When TlF in Fm-3m is calculated with DFT-HSE06, the calculated electronic band gap is 2.9 eV.
When cubic UCo in I2_13, no. 199 is calculated with PBE, from the elastic constants, the longitudinal elastic wave velocity of the polycrystalline aggregate is 4.14 km s⁻¹, the S-wave velocity V_S of the polycrystalline aggregate is 1.94 km s⁻¹ and the Debye temperature (T_D) derived from the elastic tensor is 253 K.
When LiBO2 in I-42d is calculated with DFT-r2SCAN, the magnetization M is 0.0 μB per atom.
When rhombohedral Zr2TiMo3 in R-3m, no. 166 is calculated with DFT-PBE, the formation energy per atom is -0.1 eV atom⁻¹.
We ran r2SCAN+rVV10 on gamma-FeO(OH) in Cmc21 and found that its exfoliation energy normalised by in-plane area is 56.8 meV/Å².
When tetragonal PaOs2Si2 in I4/mmm, no. 139 is calculated with DFT-r2SCAN, the formation energy per atom is -0.8 eV atom⁻¹.
When hexagonal RbTaS3 in P6_3mc, no. 186 is calculated with DFT-HSE06, the calculated min. direct gap is 0.96 eV.
We ran r2SCAN+rVV10 on tetragonal Sr2CuWO6 in I4/m, no. 87 and found that its maximum local moment m_max is 0.68 μ_B, its saturation magnetisation μ_0M_s is 0.00 T and its energy by which FM order is favored over the best competing order is -27 meV per magnetic atom. Measurements on Sr2CuWO6 (I4/m) find an ordered moment of 0.57 μB (for Cu, 3 K, high-flux neutron powder diffraction).
When monoclinic LiBeSi3N5 in P2_1, no. 4 is calculated with DFT-HSE06, the magnetization M is 0.0 μB per atom.
We ran DFT-PBE on rhombohedral Ga2Zr5N3 in R-3m, no. 166 and found that its theoretical density is 6.87 g/cm^3, its formation energy with respect to competing phases is 24 meV/atom, its E_coh per atom is 6.48 eV atom⁻¹ and its Fermi-level density of states is 0.36 per eV per atom.
We ran DFT-PBE on RbSmSe2 in R-3m and found that its formation energy per atom is -1.7 eV atom⁻¹.
When orthorhombic V3MnB2 in Amm2, no. 38 (NM calculation) is calculated with DFT-r2SCAN, the theoretical density is 6.39 g/cm^3, the E_coh per atom is 5.54 eV atom⁻¹ and the Fermi-level density of states is 0.39 per eV per atom.
When orthorhombic CrIrO4 in Pmmm, no. 47 is calculated with DFT-r2SCAN, the magnetization M is 0.3 μB per atom.
When monoclinic K2Mn2O3 in P2_1/c, no. 14 is calculated with DFT-r2SCAN, the volume is 16 Å³/atom.
When orthorhombic CsTaB2O6 in Pmn2_1, no. 31 is calculated with DFT-r2SCAN, the formation energy per atom is -2.8 eV atom⁻¹.
When rhombohedral SrLaNiRuO6 in R3, no. 146 is calculated with r2SCAN+U, the magnetization M is 0.0 μB per atom.
We ran r2SCAN+U on monoclinic KNa4F5 in C2/m, no. 12 and found that its volume is 13 Å³/atom.
When CsRbPdI4 in I-4m2 is calculated with r2SCAN+rVV10, the magnetization M is 0.0 μB per atom.
When tetragonal Hf2GeO6 in I4_1/a, no. 88 is calculated with DFT-HSE06, the calculated electronic band gap is 6.2 eV.
When orthorhombic NaCaBi in Pnma, no. 62 is calculated with DFT-HSE06, the calculated electronic band gap is 0.9 eV.
When orthorhombic GdAgAu in Pnma, no. 62 is calculated with DFT-r2SCAN, the maximum local moment m_max is 7.10 μ_B, the saturation magnetisation μ_0M_s is 0.00 T, the spin polarization ratio at the Fermi energy (absolute value) is 0.0 % and the energy by which FM order is favored over the best competing order is -2 meV per magnetic atom.
We ran DFT-PBE on tetragonal KAl2I7 in I4_1, no. 80 (NM calculation) and found that its calculated electronic band gap is 3.6 eV.
When trigonal AlThSbO6 in P312, no. 149 is calculated with DFT-r2SCAN, the calculated min. direct gap is 4.84 eV.
We ran DFT-r2SCAN on La3Pd3SbP2 in Cmcm and found that its formation energy per atom is -1.4 eV atom⁻¹.
When tetragonal La4Y2Pb2B in I4/mmm, no. 139 is calculated with the learned potential PET-MAD, at its own relaxed structure and not DFT's, the volume after relaxation with a machine learning potential is 29.13 Å³/atom, the E_f (MLIP energies, MLIP-relaxed geometries) is -0.458 eV atom⁻¹ and the energy relative to competing phases from a machine-learning potential at its own optimized geometries is 96 meV/atom.
We ran DFT-r2SCAN on rhombohedral Ca2SbF4 in R-3m, no. 166 and found that its theoretical density is 3.85 g/cm^3, its formation energy with respect to competing phases is 68 meV/atom and its E_coh per atom is 5.03 eV atom⁻¹.
We ran DFT-HSE06 on CaCrO3 in Pnma and found that its volume is 10 Å³/atom.
When orthorhombic RaBiO2I in Cmcm, no. 63 is calculated with r2SCANh, the volume is 27 Å³/atom.
When orthorhombic Nb4O9I2 in Imm2, no. 44 is calculated with DFT-r2SCAN, the magnetization M is 0.0 μB per atom.
We ran r2SCAN+U+rVV10 on tetragonal TlWCl6 in P4_2/mmc, no. 131 and found that its current spin polarization P (maximized over direction) is 0.0 %, its maximum altermagnetic spin splitting is 0.00 eV, its mean altermagnetic band splitting is 0.000 eV and its E(lowest non-altermagnetic order) − E(lowest altermagnetic order) is -2.5 meV per magnetic atom.
We ran r2SCAN+rVV10 on orthorhombic CsNiO2 in Ima2, no. 46 and found that its volume is 17 Å³/atom.
We ran DFT-HSE06 on hexagonal ScGaO3 in P6_3/mmc, no. 194 and found that its volume is 11 Å³/atom.